{"compound": "AgAlSe2", "space_group": "P3m1", "system": "+0.75% uniaxial strain along [1-100]", "method": "HSE06", "a [Å]": 3.741, "lattice constant c [Å]": 7.136, "calculated density [g/cm³]": 5.651, "average nearest-neighbor distance ⟨d_NN⟩ [Å]": 2.548, "shortest Al–neighbor distance in the first coordination shell [Å]": 2.516, "longest Al bond length in the first coordination shell [Å]": 2.636, "experiment": "unstrained AgAlSe2 (chalcopyrite, I-42d): density 5.07 g/cm³ (X-ray)"}
{"compound": "VPt₂Se₄Te₂", "space_group": "C2/m, no. 12", "method": "rVV10", "a [Å]": 6.754, "unit-cell edge length b [Å]": 11.41, "lattice constant c [Å]": 5.561, "calculated density [g/cm³]": 7.855, "average nearest-neighbor distance ⟨d_NN⟩ [Å]": 2.604, "lattice angle β of the conventional cell [°]": 92.92}
{"compound": "Nb₆C₂ON₃", "space_group": "Cm, no. 8", "system": "ε_biax = +1.2% in the (001) plane", "method": "r²SCAN", "a [Å]": 10.69, "unit-cell edge length b [Å]": 5.928, "lattice constant c [Å]": 5.187, "calculated density [g/cm³]": 7.441, "average nearest-neighbor distance ⟨d_NN⟩ [Å]": 2.093, "shortest C–neighbor distance in the first coordination shell [Å]": 2.074}
{"compound": "Lu₂MoO₆", "space_group": "I4̄2m, no. 121", "method": "HSE06", "a [Å]": 4.020, "lattice constant c [Å]": 15.13, "calculated density [g/cm³]": 7.360, "average nearest-neighbor distance ⟨d_NN⟩ [Å]": 1.967}
{"compound": "SrCa₂Ga₄", "space_group": "Immm, no. 71", "system": "ε_biax = +2.4% in the (001) plane", "method": "r²SCAN", "a [Å]": 4.350, "unit-cell edge length b [Å]": 4.736, "lattice constant c [Å]": 18.32, "calculated density [g/cm³]": 3.932, "average nearest-neighbor distance ⟨d_NN⟩ [Å]": 2.846, "strain component in the direction normal to (001) [%]": -1.611}
{"compound": "wurtzite boron phosphide", "space_group": "P6₃mc, no. 186", "system": "uniaxial strain ε = +0.8% along [112̄0]", "method": "r²SCAN", "a [Å]": 3.192, "lattice constant c [Å]": 5.289, "calculated density [g/cm³]": 2.961, "average nearest-neighbor distance ⟨d_NN⟩ [Å]": 1.958, "shortest B–neighbor distance in the first coordination shell [Å]": 1.958, "longest B bond length in the first coordination shell [Å]": 1.980, "experiment": "unstrained BP (zincblende, F-43m): density 2.9693 g/cm³"}
{"compound": "GaAl₆Sb₃As₄", "space_group": "C2/m, no. 12", "method": "r²SCAN", "a [Å]": 12.83, "unit-cell edge length b [Å]": 3.793, "lattice constant c [Å]": 11.87, "calculated density [g/cm³]": 5.161, "average nearest-neighbor distance ⟨d_NN⟩ [Å]": 2.633, "lattice angle β of the conventional cell [°]": 93.03}
{"compound": "B2 PdCu", "system": "ε_biax = -0.5% in the (111) plane", "method": "r²SCAN", "a [Å]": 2.974, "calculated density [g/cm³]": 10.73, "average nearest-neighbor distance ⟨d_NN⟩ [Å]": 2.570, "shortest Cu–neighbor distance in the first coordination shell [Å]": 2.570, "longest Cu bond length in the first coordination shell [Å]": 2.590, "strain component in the direction normal to (111) [%]": 0.365, "experiment": "unstrained PdCu (CsCl type, Pm-3m): a = 2.99 Å"}
{"compound": "HfTaGe", "space_group": "P4/nmm, no. 129", "method": "r²SCAN", "a [Å]": 3.831, "lattice constant c [Å]": 7.445, "calculated density [g/cm³]": 13.13, "average nearest-neighbor distance ⟨d_NN⟩ [Å]": 2.745, "mean interatomic distance between hafnium and its 5 nearest neighbouring atoms [Å]": 2.798}
{"compound": "CaMgAgAuZn", "space_group": "C222₁, no. 20", "method": "r²SCAN", "a [Å]": 5.844, "unit-cell edge length b [Å]": 12.43, "lattice constant c [Å]": 5.823, "calculated density [g/cm³]": 6.826, "average nearest-neighbor distance ⟨d_NN⟩ [Å]": 2.794}
{"compound": "PtMn", "space_group": "P4/mmm", "system": "+0.8% uniaxial strain along [001]", "method": "r²SCAN", "remark": "doubtful: the run may have ended in a false, metastable or unconverged electronic or spin state", "a [Å]": 2.832, "lattice constant c [Å]": 3.690, "experiment": "unstrained PtMn (P4/mmm): a = 2.726, c = 3.712 Å (diffraction)"}
{"compound": "Mg₂Cd₃S₅", "space_group": "R3m, no. 160", "method": "r²SCAN", "a [Å]": 4.097, "lattice constant c [Å]": 50.13, "calculated density [g/cm³]": 3.734, "average nearest-neighbor distance ⟨d_NN⟩ [Å]": 2.487, "shortest Cd–neighbor distance in the first coordination shell [Å]": 2.531, "longest Cd bond length in the first coordination shell [Å]": 2.547}